Simulation summary

Crystal & Space group & Theory & Remark & Result & expt. \\
\hline
KFeS$_2$ & I-42d & r2SCAN meta-GGA & - & ρ 2.60 g/cc; energy above the convex hull of competing phases 58 meV/atom; cohesive energy (E$_{coh}$) 3.84 eV atom⁻¹ & KFeS2 (C2/c): density = 2.563 g/cm³ \\
BaLa$_2$S$_4$ & Cc & r2SCAN meta-GGA & - & mean atomic volume 25.7 Å³ per atom & - \\
K$_2$PdCl$_2$F$_2$ & Cmmm & r2SCAN meta-GGA & - & mean atomic volume 22.0 Å³ per atom & - \\
AgBS$_2$ & I-42d & HSEsol & - & mean atomic volume 15.7 Å³ per atom & - \\
NaGaSiS$_4$ & I222 & HSEsol & - & theoretical band gap 3.79 eV & - \\
Rb$_2$NbClF$_6$ & Fmm2 & r2SCAN+rVV10 & - & mean atomic volume 22.5 Å³ per atom & - \\
(SO$_2$)(Cl$_2$)$_2$ & Fdd2 & r2SCAN+D4 & - & ρ 1.95 g/cc; energy above the convex hull of competing phases 137 meV/atom & - \\
Li4SnS4 & C2 & DFT (PBEsol) & - & formation energy per atom -1.04 eV atom⁻¹ & - \\
CsCoO2 & I4122 & r2SCAN+U & - & largest site-resolved magnetic moment 2.69 Bohr magnetons; saturation magnetisation μ_0M_s 0.00 T; energy of the lowest non-ferromagnetic order relative to the ferromagnetic state -333 meV per magnetic atom & CsCoO2 (Cmce): ordered moment = 2.628 μB (for Co, 300 K, neutron powder diffraction) \\
Rb$_2$AgNbS$_4$ & Fddd & the RPA on the volume (on PBEsol's orbitals) & - & equilibrium volume V$_0$ within the random phase approximation (RPA) 28.98 Å³ per atom & volume = 29.60 Å³/atom (diffraction) \\
La$_4$B$_3$N$_6$ & C2/m & r2SCANh & - & net magnetization 0.00 Bohr magnetons per atom & - \\
Cs$_2$NaAcCl$_6$ & Fm-3m & r2SCAN0 & - & formation energy per atom -2.52 eV atom⁻¹ & - \\
Ca$_4$Ni$_3$C$_5$ & C2/m & r2SCAN meta-GGA & - & theoretical band gap 0.00 eV & - \\
Cs2PtCl6 & Fm-3m & DFT (PBE) & - & mean atomic volume 33.0 Å³ per atom & volume = 29.35 Å³/atom (diffraction) \\
UIr3B2 & P6/mmm & DFT (PBE) & - & ρ 17.06 g/cc; energy above the convex hull of competing phases -17 meV/atom; cohesive energy (E$_{coh}$) 7.30 eV atom⁻¹; Fermi-level density of states 1.07 per eV per atom & - \\
Li$_4$Fe$_3$MoO$_8$ & R3m & HSE06 hybrid DFT & - & formation energy per atom -1.90 eV atom⁻¹ & - \\
K$_2$HfO$_3$ & Immm & r2SCAN meta-GGA & - & theoretical band gap 3.10 eV & - \\
MgZrRuIn & F-43m & r2SCAN meta-GGA & - & formation energy per atom -0.26 eV atom⁻¹ & - \\
SrCaCu2P2 & P-3m1 & HSE06 hybrid DFT & - & mean atomic volume 19.7 Å³ per atom & - \\
Sr$_3$MnFeO$_7$ & I4mm & r2SCAN meta-GGA & the magnetic order is undecided & largest site-resolved magnetic moment 3.07 Bohr magnetons; saturation magnetisation μ_0M_s 0.00 T; absolute spin polarisation at the Fermi level 0.0 %; energy of the lowest non-ferromagnetic order relative to the ferromagnetic state -5 meV per magnetic atom & - \\
Cs2GaAlH4 & Amm2 & HSE06 hybrid DFT & - & theoretical E$_g$^dir 1.51 eV & - \\
Lu$_5$Pt$_3$B & P6$_3$/mcm & r2SCAN meta-GGA & - & mean atomic volume 20.2 Å³ per atom & - \\
NaNdFeWO6 & P21 & r2SCAN+U & - & formation energy per atom -2.55 eV atom⁻¹ & - \\
TaWMoN & P4/nmm & DFT (PBE) & - & mean atomic volume 13.4 Å³ per atom & - \\